First-principles data

PET-OMat-S (machine-learned potential) run on Mg6In2Ga in P-62m, No. 189 finished: mean atomic volume = 22.2 Å³/atom
DFT-PBEsol run on InGaAl4As6 in P3m1, No. 156, neutral Al-on-As antisite defect (site 2 of 6), 48-atom cell, from the pure elements (remark: doubtful) finished: formation enthalpy = 3.30 eV
DFT-r2SCAN run on MgRhCo2C in P4/mmm, No. 123, neutral missing Rh atom, 30-atom cell finished: DOS near EF (about ±0.4 eV) = 0.544 states/eV per atom, spin polarization around the Fermi energy = -24.65 %, total magnetization of the cell = 12.69 Bohr magnetons, largest atomic spin magnetic moment = 1.418 Bohr magnetons
vdW-DF2 run on Rh2CuAl8 in C2/m finished: DOS near EF (about ±0.4 eV) = 0.302 states/eV per atom
DFT-r2SCAN run on SnSi4C3Ge2 in Imm2, No. 44, freestanding sheet, 1 layer (remark: doubtful) finished: work function = 4.29 eV
r2SCAN+rVV10 run on Bi2Te3-type indium(III) telluride in R-3m, No. 166, substitutional Re on the In site, 1 in 14 finished: DOS near EF (about ±0.4 eV) = 0.314 states/eV per atom
DFT-PBEsol run on FeCo7Pt8 in C2/m, No. 12, substitutional Ir on the Co site (site 4 of 4), 1 in 21 finished: DOS near EF (about ±0.4 eV) = 1.132 states/eV per atom, spin polarization around the Fermi energy = -49.43 %, total magnetization of the cell = 54.44 Bohr magnetons, largest atomic spin magnetic moment = 2.987 Bohr magnetons
WC run on B2 RhIn, substitutional Si on the Rh site, 1 in 16 finished: DOS near EF (about ±0.4 eV) = 0.493 states/eV per atom
DFT-r2SCAN run on α-Sn in Fd-3m finished: mean atomic volume = 35.4 Å³/atom; vs measured: volume 34.19 Å³/atom (diffraction)
DFT-HSE06 run on SrY2Sn9 in P4/mmm, No. 123, neutral missing Sn atom (site 4 of 4), 24-atom cell, from the pure elements (remark: doubtful: it includes the strain energy of another functional's geometry) finished: formation enthalpy = 0.63 eV
HISS+SOC run on Sn2GeSi in I-42d, No. 122, neutral Si-on-Ge antisite defect, 32-atom cell finished: computed largest eigenvalue gap in the neighborhood of the Fermi level = 0.927 eV, computed HOMO-LUMO gap = 0.927 eV
DFT-PBEsol run on ScGe2TaO8 in I-4m2, N substituting for O (site 1 of 2), 1 in 32 finished: total magnetization of the cell = 1 Bohr magnetons, largest atomic spin magnetic moment = 0.575 Bohr magnetons
DFT-HSE06 run on V5Ge in Cmmm (remark: doubtful: it includes the strain energy of another functional's geometry) finished: formation enthalpy = -0.29 eV per atom
DFT-r2SCAN run on PbCdSe2 in C2/m, Li substituting for Pb (site 1 of 2), 1 in 12 finished: ΔE_sub = -0.58 eV
AM05 run on Mg4La2PtCu in Amm2, No. 38 finished: DOS near EF (about ±0.4 eV) = 0.616 states/eV per atom
DFT-r2SCAN run on WMoPt2 in P4/mmm, No. 123 finished: unit-cell edge length a = 3.837 Å, unit-cell parameter c = 4.134 Å